| Compound | Space group | Case | Functional | Remark | Result | observed |
|---|---|---|---|---|---|---|
| layered hexagonal phase of Al$_{0.67}$Sc$_{0.33}$N with an yttrium cation fraction of 8.33%, constrained to stay flat | - | Al$_{28}$Sc$_{16}$Y$_4$N$_{48}$ SQS supercell, one configuration, coherent with wurtzite (0001) at +2% biaxial strain | DFT (r2SCAN) | not checked against measurements | a-axis lattice constant 3.395 Å; lattice parameter c 4.497 Å | - |
| perovskite SrTiO3 with 4 Ba for Sr in 8 formula units | - | one quasi-random cell, (001) film at -2% biaxial strain, space group P42mc, pseudocubic axes a ≤ b | DFT-PBEsol | not checked against measurements; for one orientation of the dopants | a-axis lattice constant 3.862 Å; length of lattice vector b 3.862 Å; c 4.063 Å; volume per formula unit 60.60 Å3; avg. ∠M–X–M (X = anion linking MX₆ octahedra) 171.7 ° | - |
| Pca2₁ Hf$_{0.25}$Zr$_{0.75}$O$_2$ with an uncompensated oxygen-vacancy concentration of 1.56% of the O sublattice | - | unstressed, disorder represented by a single Zr$_{24}$Hf$_8$O$_{63}$ quasirandom cell | DFT (r2SCAN) | not checked against measurements | a-axis lattice constant 5.274 Å; unit-cell dimension along the b axis 5.062 Å; lattice parameter c 5.080 Å | - |
| halite-type Al$_{0.75}$Sc$_{0.25}$N with gadolinium replacing 12.5% of the host cations | - | unstressed, disorder represented by a single Al$_{30}$Sc$_{12}$Gd$_6$N$_{48}$ quasirandom cell | DFT (r2SCAN) | not checked against measurements | a-axis lattice constant 4.350 Å | - |
| (Zn, Ta)-codoped AlN in the rocksalt structure (8.33% and 4.17% of cation sites, respectively) | - | unstressed, disorder represented by a single Al$_{42}$Zn$_4$Ta$_2$N$_{48}$ quasirandom cell | DFT (LDA) | not checked against measurements | a-axis lattice constant 4.060 Å | - |
| layered hexagonal phase of AlN with a boron cation fraction of 8.33%, constrained to stay flat | - | Al$_{44}$B$_4$N$_{48}$ SQS supercell, one configuration, coherent with wurtzite (0001) at 0% biaxial strain | DFT-PBEsol | not checked against measurements | a-axis lattice constant 3.069 Å; lattice parameter c 4.562 Å | - |
| polar orthorhombic (Pca21) HfO2 with Fe on 6.25% of the cation sites and compensating vacancies on 1.56% of the O sites | - | stress-free, one quasi-random Hf30Fe2O63 cell | hybrid DFT (HSE06) | not checked against measurements | a-axis lattice constant 5.242 Å; unit-cell dimension along the b axis 5.027 Å; lattice parameter c 5.067 Å | - |
| anatase TiO2 | - | (001) film at +0.5% biaxial strain, space group I41/amd, the ideal anatase cell's axes a ≤ b | r2SCAN+rVV10 | not checked against measurements | a-axis lattice constant 3.794 Å; length of lattice vector b 3.794 Å; c 9.459 Å; volume per formula unit 34.04 Å3 | - |
| Y-substituted polar orthorhombic ZrO$_2$ with Y on 6.25% of cation sites and 1.56% of the O sites vacant to compensate it | - | (111) film, +2% biaxial strain, one Zr$_{30}$Y$_2$O$_{63}$ SQS | DFT (LDA) | not checked against measurements | a-axis lattice constant 5.254 Å; unit-cell dimension along the b axis 5.072 Å; lattice parameter c 5.093 Å | - |
| rutile TiO$_2$ codoped with 2 Al_Ti and 2 F_O per 8 f.u. | - | energetically most favorable arrangement found, stress-free monoclinic cell (Cm), referred to ideal rutile axes with a ≤ b | DFT-PBEsol | not checked against measurements | a-axis lattice constant 4.584 Å; length of lattice vector b 4.584 Å; c 2.911 Å; volume per formula unit 30.57 Å3; largest departure of a unit-cell angle from 90° 1.9 ° | - |
| TiO$_2$ (structure type: anatase) | - | (001) film clamped to the lattice of SrVO3, space group I41/amd, the ideal anatase cell's axes a ≤ b | DFT-PBEsol | not checked against measurements | a-axis lattice constant 3.811 Å; length of lattice vector b 3.811 Å; c 9.402 Å; volume per formula unit 34.13 Å3 | - |
| polar orthorhombic (Pca21) Hf0.5Zr0.5O2 | - | (011) film at -3% biaxial strain, one quasi-random Hf16Zr16O64 cell | r2SCAN+rVV10 | not checked against measurements | a-axis lattice constant 5.093 Å; unit-cell dimension along the b axis 5.054 Å; lattice parameter c 5.054 Å | - |
| L12 Pd$_3$Ti | - | - | DFT (r2SCAN) | - | cell parameter a 3.893 Å | a = 3.82 Å (diffraction) |
| halite-type GaN with yttrium replacing 50% of the host cations | - | unstressed, disorder represented by a single Ga$_{24}$Y$_{24}$N$_{48}$ quasirandom cell | DFT-PBEsol | not checked against measurements | a-axis lattice constant 4.662 Å | - |
| GaN (wurtzite), Sr content 8.33% and Sn content 8.33% of cation sites | - | unstressed, disorder represented by a single Ga$_{40}$Sr$_4$Sn$_4$N$_{48}$ quasirandom cell | DFT (r2SCAN) | not checked against measurements | a-axis lattice constant 3.276 Å; lattice parameter c 5.303 Å | - |
| layered hexagonal phase of GaN with a scandium cation fraction of 12.5%, constrained to stay flat | - | unstressed, disorder represented by a single Ga$_{42}$Sc$_6$N$_{48}$ quasirandom cell | DFT-PBEsol | - | a-axis lattice constant 3.363 Å; lattice parameter c 4.637 Å | - |
| NaTl-type CdLi | #227 | - | DFT-PBEsol | - | cell parameter a 6.603 Å | a = 6.69 Å (NaTl type) |
| rock salt ZnO with Na on 16.7% of the cation sites and Al on 16.7% of the cation sites | - | stress-free, one quasi-random Zn32Na8Al8O48 cell | DFT (LDA) | not checked against measurements | a-axis lattice constant 4.205 Å | - |
| halite-type GaN with erbium replacing 8.33% of the host cations | - | unstressed, disorder represented by a single Ga$_{44}$Er$_4$N$_{48}$ quasirandom cell | r2SCAN+rVV10 | not checked against measurements | a-axis lattice constant 4.277 Å | - |
| wurtzite AlN doped with 66.7% Ga on the cation sites | - | unstressed, disorder represented by a single Ga$_{32}$Al$_{16}$N$_{48}$ quasirandom cell | DFT (LDA) | - | a-axis lattice constant 3.130 Å; lattice parameter c 5.084 Å | - |
| polar orthorhombic (Pca21) ZrO2 with Ca on 3.12% of the cation sites and compensating vacancies on 1.56% of the O sites | - | (111) film at +1% biaxial strain, one quasi-random Zr31CaO63 cell | r2SCAN+rVV10 | not checked against measurements | a-axis lattice constant 5.296 Å; unit-cell dimension along the b axis 5.087 Å; lattice parameter c 5.117 Å | - |
| layered hexagonal phase of ZnO with a magnesium cation fraction of 50%, constrained to stay flat | - | Zn$_{24}$Mg$_{24}$O$_{48}$ SQS supercell, one configuration, coherent with wurtzite (0001) at +2% biaxial strain | DFT-PBEsol | not checked against measurements | a-axis lattice constant 3.320 Å; lattice parameter c 4.513 Å | - |
| (Zn, V)-codoped AlN in the rocksalt structure (25% and 12.5% of cation sites, respectively) | - | unstressed, disorder represented by a single Al$_{30}$Zn$_{12}$V$_6$N$_{48}$ quasirandom cell | DFT (r2SCAN) | not checked against measurements | a-axis lattice constant 4.135 Å | - |
| Si-doped wurtzite GaN with Si on 18.8% of cation sites and charge-compensating vacancies on 6.25% of cation sites | - | unstressed, disorder represented by a single Ga$_{36}$Si$_9$N$_{48}$ quasirandom cell | hybrid DFT (HSE06) | not checked against measurements | a-axis lattice constant 3.135 Å; lattice parameter c 5.106 Å | - |